With LAK, we obtain for face-centered cubic Hf a density of states within about 0.2 eV of the Fermi level of 1.202 states/eV per atom and a mean Fermi velocity of 4.535 10⁵ m/s. With LDA, we obtain for YTi2CoH6 (space group Amm2) a density of states within about 0.2 eV of the Fermi level of 0.473 states/eV per atom. With GGA-PBE, we obtain for rock-salt TiC (space group Fm-3m) a density of states within about 0.2 eV of the Fermi level of 0.150 states/eV per atom, a mean Fermi velocity of 5.697 10⁵ m/s, a shear modulus (Hill average) of 178.9 GPa, a Young's modulus (Hill average) of 434.1 GPa, an elastic constant C11 of 513.5 GPa and an elastic constant C12 of 121.2 GPa. Experiment gives it a shear modulus of 186 GPa (single crystal, 298 K, carbon-deficient, C/Ti 0.91), a Young's modulus of 460 GPa (293 K), a C11 of 512 GPa (single crystal) and a C12 of 113 GPa. With GGA-PBE, we obtain for TaWO4 (space group Cmmm) a density of states within about 0.2 eV of the Fermi level of 0.454 states/eV per atom. Calculations on Ti3NbN4 (space group Pm-3m) with GGA-PBE yield a density of states within about 0.2 eV of the Fermi level of 0.425 states/eV per atom. Calculations on AlSb (space group P4/mmm) (on the lattice of SnSb) with GGA-PBEsol yield a density of states within about 0.2 eV of the Fermi level of 0.514 states/eV per atom. With LDA, we obtain for TiCoNiSi6 (space group P3m1) a density of states within about 0.2 eV of the Fermi level of 0.256 states/eV per atom. Calculations on TiNbCo4Al2 (space group P4/mmm) with AM05 yield a density of states within about 0.2 eV of the Fermi level of 0.616 states/eV per atom, a spin polarisation near the Fermi level of 44.27 % and a largest spin moment on one atom of 0.747 μB. With LDA, we obtain for kotulskite (PdTe) (space group P63/mmc) a density of states within about 0.2 eV of the Fermi level of 0.491 states/eV per atom and a mean Fermi velocity of 5.877 10⁵ m/s. Calculations on Ba2Zr2N3F3 (space group P4mm) with revTPSS (remark: doubtful: the k-mesh, or the interpolation on it, may be too coarse) yield a density of states within about 0.2 eV of the Fermi level of 0.132 states/eV per atom. Calculations on Ga2BC2 (space group I4/mmm) with optB88-vdW yield a density of states within about 0.2 eV of the Fermi level of 0.144 states/eV per atom. Calculations on AuAgSn3 (space group C2) with GGA-PBEsol (remark: doubtful) yield a density of states within about 0.2 eV of the Fermi level of 0.425 states/eV per atom. Calculations on FeNi (space group R-3m) with LDA yield a density of states within about 0.2 eV of the Fermi level of 1.160 states/eV per atom, a mean Fermi velocity of 3.111 10⁵ m/s, a spin polarisation near the Fermi level of -22.38 % and a largest spin moment on one atom of 2.199 μB. Experiment gives Fe0.5Ni0.5 (alloy, Fm-3m) an ordered moment of 2.54 μB (single crystal, for Fe, 300 K, disordered, neutron scattering). With GGA-PBEsol, we obtain for ZnCdO2 (space group P4/mmm) (+2.4% biaxial strain in the (100) plane) a density of states within about 0.2 eV of the Fermi level of 0.100 states/eV per atom, an energy relative to the unstrained cell of 9.316 meV/atom and a mean in-plane stress, positive in tension of 5.358 GPa. With RPBE, we obtain for Ir2B3 (space group C2/m) a density of states within about 0.2 eV of the Fermi level of 0.308 states/eV per atom. Calculations on Pt2Ru3 (space group I4/mmm) (on the lattice of Pt2Ni3) with GGA-PBEsol yield a density of states within about 0.2 eV of the Fermi level of 1.036 states/eV per atom. Calculations on InS (space group P63/mmc) with LAK yield a density of states within about 0.2 eV of the Fermi level of 0.324 states/eV per atom and a mean Fermi velocity of 6.702 10⁵ m/s. With r²SCAN, we obtain for Hf2Ti2VN5 (space group I4/mmm) a density of states within about 0.2 eV of the Fermi level of 0.466 states/eV per atom. With AM05, we obtain for CoAgCu2 (space group Pmm2) (+0.8% strain applied along the [001] axis) a density of states within about 0.2 eV of the Fermi level of 0.888 states/eV per atom, a mean Fermi velocity of 2.923 10⁵ m/s, a spin polarisation near the Fermi level of -62.04 %, a largest spin moment on one atom of 1.520 μB, an energy relative to the unstrained cell of 0.332 meV/atom and a uniaxial stress, positive in tension of 1.137 GPa. With GGA-PBEsol, we obtain for CoNiAl2 (space group Pmn21) (fixed CoNiSi2 cell) a density of states within about 0.2 eV of the Fermi level of 0.607 states/eV per atom, a spin polarisation near the Fermi level of -1.34 % and a largest spin moment on one atom of 0.258 μB. With LAK, we obtain for CoPtNi2 (space group C2/m) a density of states within about 0.2 eV of the Fermi level of 0.799 states/eV per atom, a mean Fermi velocity of 3.468 10⁵ m/s, a spin polarisation near the Fermi level of -65.00 % and a largest spin moment on one atom of 2.123 μB. Calculations on SiTa (space group I-4m2) with r²SCAN yield a density of states within about 0.2 eV of the Fermi level of 0.485 states/eV per atom. Calculations on Cu2IrGa (space group Fm-3m) (at 20 GPa) with TPSS yield a density of states within about 0.2 eV of the Fermi level of 0.407 states/eV per atom and a mean Fermi velocity of 7.337 10⁵ m/s. Calculations on BaFe2S4 (space group I4/m) (-0.5% strain applied along the [001] axis) with LDA (remark: doubtful: the average over energy may be far from the value at the Fermi level itself, and can even change the other way) yield a density of states within about 0.2 eV of the Fermi level of 0.607 states/eV per atom. Calculations on Mo2CoS4 (space group C2/m) (+1% biaxial strain in the (001) plane) with GGA-PBEsol yield a density of states within about 0.2 eV of the Fermi level of 0.530 states/eV per atom, an energy relative to the unstrained cell of 2.126 meV/atom and a mean in-plane stress, positive in tension of 2.383 GPa. With r²SCAN, we obtain for Si5C3 (space group Pm) (+2% strain applied along the [100] axis) a density of states within about 0.2 eV of the Fermi level of 0.128 states/eV per atom, an energy relative to the unstrained cell of 4.976 meV/atom and a uniaxial stress, positive in tension of 6.195 GPa. Calculations on ZrTaCN (space group P4/mmm) with LDA yield a density of states within about 0.2 eV of the Fermi level of 0.332 states/eV per atom and a mean Fermi velocity of 8.659 10⁵ m/s. Calculations on TiVSi2 (space group Pmmm) with GGA-PBE yield a density of states within about 0.2 eV of the Fermi level of 0.728 states/eV per atom and a mean Fermi velocity of 3.711 10⁵ m/s. With GGA-PBEsol, we obtain for Ru9Rh (space group P-6m2) (-2% isotropic strain within the (0001) plane) a density of states within about 0.2 eV of the Fermi level of 0.791 states/eV per atom, an energy relative to the unstrained cell of 26.11 meV/atom and a mean in-plane stress, positive in tension of -16.34 GPa. With GGA-PBEsol, we obtain for ZrAl3-type Pd3Tl (space group I4/mmm) (remark: doubtful) a density of states within about 0.2 eV of the Fermi level of 0.358 states/eV per atom. Calculations on Zr2Ti2NbN5 (space group Immm) (+1.5% isotropic strain within the (100) plane) with LAK yield a density of states within about 0.2 eV of the Fermi level of 0.390 states/eV per atom. Calculations on Pb3Si5 (space group C222) with r²SCAN yield a density of states within about 0.2 eV of the Fermi level of 0.430 states/eV per atom.